{"formula": "NiRuGe2", "sg": "Pmn21, No. 31", "xc": "SevenNet-l3i5 (machine-learned potential)", "energy of formation [eV/atom]": -0.32}
{"formula": "Ni", "sg": "Fm-3m", "case": "(001) surface, 10.6 Å film", "xc": "r2SCAN meta-GGA", "work function [eV]": 4.98, "lab value": "work function 5.22 eV ((001) face)"}
{"formula": "orthorhombic barium titanate", "case": "Na_Ba, biaxial ε_∥ = +1% on (001), doping level 1/6", "xc": "PET-OMAD-S (machine-learned potential)", "substitution energy [eV]": 3.74}
{"formula": "Sn6As3I2Cl", "sg": "C2/m, No. 12", "xc": "DFT (PBE)", "lattice constant a [Å]": 7.487, "lattice constant b [Å]": 12.99, "lattice constant c [Å]": 7.944}
{"formula": "Ta2SSe3", "sg": "R3m", "xc": "DFT-LDA", "remark": "doubtful", "density of states within about 0.4 eV of the Fermi level [states/eV per atom]": 0.632}
{"formula": "GaS", "case": "sheet, under +1.2% of biaxial strain in its plane", "xc": "TPSS", "ionization energy [eV]": 6.24}
{"formula": "IrRuO4", "sg": "Cmmm, No. 65", "xc": "r2SCAN meta-GGA", "lattice constant a [Å]": 6.346, "lattice constant b [Å]": 6.362, "lattice constant c [Å]": 3.148}
{"formula": "ferroelectric LiTaO3", "sg": "R3c", "xc": "HSE06 hybrid DFT", "calculated band gap [eV]": 5.26, "lab value": "band gap 4.7 eV"}
{"formula": "AlGaSb2", "sg": "R3m, No. 160", "xc": "HSE06@PBE", "calculated widest gap near the Fermi level [eV]": 0.802, "calculated gap between filled and empty levels [eV]": 0.802}
{"formula": "Zn4Cd4Mg2TeS9", "sg": "R3m, No. 160", "case": "dopant pair: middle", "xc": "vdW-DF-C09", "remark": "doubtful: it includes the strain energy of another functional's geometry", "interaction energy of the pair (negative for attraction) [eV]": -0.897}
{"formula": "ZnMgF4", "sg": "I41md, No. 109", "xc": "r2SCAN meta-GGA", "static permittivity": 6.3}
{"formula": "calcium hexaboride", "sg": "Pm-3m, No. 221", "xc": "DFT (PBE)", "lattice constant a [Å]": 4.148, "lab value": "a = 4.145 Å (cubic)"}
{"formula": "(100)-oriented Sn4PbSe5 surface", "sg": "I4/mmm, No. 139", "case": "4.2-Å-thick slab", "xc": "r2SCAN meta-GGA", "mean distance to the nearest neighbour [Å]": 2.771, "distance between the film's outermost nuclei [Å]": 2.265, "shortest distance between two atoms [Å]": 2.759}
{"formula": "monoclinic gallium telluride", "case": "nanosheet, 1-layer-thick film", "xc": "HSE06@PBE", "electron affinity [eV]": 3.26}
{"formula": "Sc2YN3", "sg": "Immm, No. 71", "xc": "PET-OMat-S (machine-learned potential)", "shear modulus (Hill average) [GPa]": 133.8, "Young's modulus (Hill average) [GPa]": 319.7}
{"formula": "WRuO5", "sg": "Pmma, No. 51", "case": "Ta_W, site fraction 1/4", "xc": "DFT (PBE)", "density of states within about 0.4 eV of the Fermi level [states/eV per atom]": 0.217}
{"formula": "InScN2", "sg": "I41/amd, No. 141", "xc": "DFT (PBEsol)", "volume [Å³/atom]": 11.9}
{"formula": "AlScN2", "sg": "P-3m1, No. 164", "case": "Hf_Sc (site 1 of 2), site fraction 1/12", "xc": "r2SCAN meta-GGA", "lattice constant a [Å]": 3.027, "lattice constant c [Å]": 14.87, "mean distance from the doped site to its 6 nearest neighbours [Å]": 2.178, "change in volume per atom [%]": 0.167}
{"formula": "(11-20)-oriented CuSc2GeN4 surface", "sg": "P-6m2, No. 187", "case": "6.8-Å-thick slab", "xc": "DFT (PBEsol)", "ionization energy [eV]": 4.01}
{"formula": "Ga6As5Sb", "sg": "R3", "case": "Al substituting for Ga (site 3 of 4), 1 in 12", "xc": "PBE+D3(BJ)", "remark": "doubtful: it includes the strain energy of another functional's geometry", "substitution energy [eV]": -0.22}
{"formula": "Mo2WS6", "sg": "Cm, No. 8", "case": "nanosheet, number of layers: 2", "xc": "PET-MAD-S 1.6+D3(BJ) (machine-learned potential)", "cleavage energy [J/m2]": 0.53}
{"formula": "indium bismuthide", "sg": "P63/mmc, No. 194", "xc": "DFT (PBEsol)", "volume [Å³/atom]": 30.0, "lab value": "InBi (P4/nmm): volume 29.88 Å³/atom (diffraction)"}
{"formula": "TaTiSr2O6", "sg": "P4/mmm, No. 123", "xc": "DFT (PBEsol)", "density of states within about 0.4 eV of the Fermi level [states/eV per atom]": 0.202}
{"formula": "Sn2WNbS8", "sg": "Cm, No. 8", "xc": "PBE+D3(BJ)", "volume [Å³/atom]": 20.4}